First-principles data

CoNi2InSb in P3m1 by r2SCAN+rVV10 => formation enthalpy 0.02 eV per atom
CuCrO2 in Cmcm, under an applied pressure of 4.5 GPa by DD-r2SCANH => largest local spin magnetic moment μ_spin 2.526 μB [experiment: CuCrO2 (R-3m) at ambient pressure: ordered moment = 2.8 μB (single crystal, for Cr, 5 K, neutron diffraction)]
Sr3FeNb2O9 in P-3m1 by PBEsol (remark: without LO-TO splitting) => highest Γ-point phonon frequency 791 1/cm
WRu2Pt in P4/mmm by r2SCAN => formation enthalpy -0.18 eV per atom
InGa4As2Sb3 in R3m, under uniaxial strain of +0.75% in the [0001] direction by r2SCAN (remark: without LO-TO splitting) => highest Γ-point phonon frequency 252 1/cm
BeAg2GeS4 in I-4 by r2SCAN => volume per atom 19.8 Å^3/atom
Rb2Na2SeTe in P4mm by r2SCAN => volume per atom 34.3 Å^3/atom
Be2SSe in P-4m2, +2% isotropic strain within the (100) plane by PET-OMAD-S+D3(BJ) (machine-learned potential) => volume per atom 15.5 Å^3/atom
BeHg2ZnTe4 in Pmm2 by HSE06 => theoretical direct band gap 1.215 eV, orientationally averaged effective hole mass (harmonic average) 0.180 m_0
SiGeO4 in Cm by PBEsol => formation enthalpy -2.24 eV per atom
B2 FeSi, +3% isotropic strain within the (001) plane by MVS => electronic DOS in a window of about ±0.2 eV centered on the Fermi energy 0.471 states/eV per atom
Bi4O4TeS in Cmmm by HSE06 => formation enthalpy -0.83 eV per atom